Simulation summary

Formula	Space group	Method	Result	observed
strontium lead fluoride (SrPbF6)	R-3, rhombohedral	SevenNet-l3i5 (machine-learned potential)	volume 14.4 Å3/atom	SrPbF6 (P42/mmc): volume 15.20 Å³/atom (diffraction)
gadolinium niobium oxide (GdNbO4)	P2/c, monoclinic	TASK	largest local magnetic moment (spin contribution) 6.748 μB	-
Hf-Zr-Ga compound Hf2Zr3Ga	P4/mmm, tetragonal	HSE12s+SOC	calculated bandgap energy 0.00 eV	-
Lu-Rh-Pt-Au compound LuRhPtAu	Pmmm, orthorhombic	DFT-PBEsol	volume 16.5 Å3/atom	-